With AM05, we obtain for In4P2BiSb [Pmm2] (-1% uniaxial strain along [100]) (remark: doubtful: the k-mesh, or the interpolation on it, may be too coarse) a cell volume per atom of 30.6 Å^3/atom.
With GGA-PBEsol, we obtain for RbIF [#139] a cell volume per atom of 29.7 Å^3/atom.
Calculations on NiPbH6 [R-3m] with GGA-PBEsol yield a cell volume per atom of 8.7 Å^3/atom.
With GGA-PBEsol, we obtain for Fe5GaIn2 [P4/mmm] (at 5 GPa) a cell volume per atom of 13.1 Å^3/atom.
Calculations on CaCdCu4O6 [#25] with MACE-MPA-0 (machine-learned potential) yield a cell volume per atom of 12.7 Å^3/atom.
Calculations on MoSnPt3Se10 [#156] with rVV10 yield a cell volume per atom of 22.9 Å^3/atom.
In experiments on Si (Fd-3m), the volume is 20.02 Å³/atom (300 K, diffraction). With HSE06 hybrid DFT, we obtain for open-framework Si (Si24) a cell volume per atom of 21.6 Å^3/atom.
With HSE06 hybrid DFT, we obtain for Rb3CoH6 [#225] a cell volume per atom of 15.6 Å^3/atom.
With PET-MAD-S 1.6+D3(BJ) (machine-learned potential), we obtain for CsKTi2O12I2 [#5] (+0.8% equibiaxial strain in (001)) a cell volume per atom of 16.5 Å^3/atom.
With GGA-PBEsol, we obtain for AuTaS3 [#63] (pressure: 12 GPa) a cell volume per atom of 16.3 Å^3/atom.
Calculations on Mg2CuHg3O6 [C2/m] with GGA-PBEsol yield a cell volume per atom of 13.1 Å^3/atom.
Calculations on ZnIn2O4 [Cmcm] with r2SCAN meta-GGA yield a cell volume per atom of 11.7 Å^3/atom.
As measured, C14H14I6Sn (Cc) has a volume of 16.88 Å³/atom (300 K, diffraction). With HSE06 hybrid DFT, we obtain for C14H14I6Sn [#9] a cell volume per atom of 19.2 Å^3/atom.
With r2SCAN meta-GGA, we obtain for BaCu2Al [R-3m] a cell volume per atom of 23.0 Å^3/atom.
With r2SCAN+rVV10, we obtain for N [Pa-3] a cell volume per atom of 19.6 Å^3/atom.
Calculations on Mg2PbZn2Te5 [#160] with GGA-PBEsol yield a cell volume per atom of 33.1 Å^3/atom.
Calculations on TiAg3 [P4/nmm] with EAM (force field) yield a cell volume per atom of 17.4 Å^3/atom.
Calculations on SnGeSi8 [#44] (uniaxially strained by +1% along [001]) with GGA-PBEsol yield a cell volume per atom of 21.6 Å^3/atom.
Calculations on MgAuSb [#216] (+1% equibiaxial strain in (001)) with r2SCAN meta-GGA yield a cell volume per atom of 22.8 Å^3/atom.
With GGA-PBEsol, we obtain for MoRu3NiSi7 [#25] a cell volume per atom of 14.7 Å^3/atom.
With r2SCAN meta-GGA, we obtain for Al4ZrNbO10 [#38] a cell volume per atom of 11.0 Å^3/atom.
Calculations on Ga6AlAsSb6 [#160] (pressure: 1 GPa) with GGA-PBEsol yield a cell volume per atom of 27.3 Å^3/atom.
With PET-OMat-S (machine-learned potential), we obtain for Cr3W [#71] a cell volume per atom of 12.8 Å^3/atom.
Calculations on BaAg2SiSe2Te2 [#42] (uniaxially strained by +2% along [001]) with GGA-PBEsol yield a cell volume per atom of 28.2 Å^3/atom.
Calculations on ScAg5 [#12] (+2% equibiaxial strain in (010)) with PET-MAD-S 1.6 (machine-learned potential) yield a cell volume per atom of 18.0 Å^3/atom.
With r2SCAN meta-GGA, we obtain for Mn5Pt [#47] a cell volume per atom of 11.4 Å^3/atom.
With r2SCAN meta-GGA, we obtain for CsNa2TaTeSe3 [#8] a cell volume per atom of 34.4 Å^3/atom.
Calculations on VSn2O6 [#136] with r2SCAN meta-GGA (remark: not the ground state) yield a cell volume per atom of 11.4 Å^3/atom.
In the lab, TiB2 (P6/mmm) shows a volume of 8.59 Å³/atom (diffraction). With PET-OMat-S (machine-learned potential), we obtain for TiB2 [R-3m] a cell volume per atom of 9.3 Å^3/atom.
Calculations on Ga4Al2P3As3 [#6] (uniaxially strained by +1.2% along [100]) with PET-OMat-S (machine-learned potential) yield a cell volume per atom of 22.4 Å^3/atom.
Experiment gives CrB2 (P6/mmm) a volume of 7.82 Å³/atom (diffraction). Calculations on AlB2-type CrB2 [P6/mmm] with HSE06 hybrid DFT (remark: doubtful) yield a cell volume per atom of 7.9 Å^3/atom.
When Zr6FeAl2 (P-62m) is measured, the volume is 20.29 Å³/atom (diffraction). With EAM (force field), we obtain for Zr6FeAl2 [P-62m] (remark: doubtful: it relaxed to a cell whose proportions differ from the given one's by over 8%) a cell volume per atom of 20.3 Å^3/atom.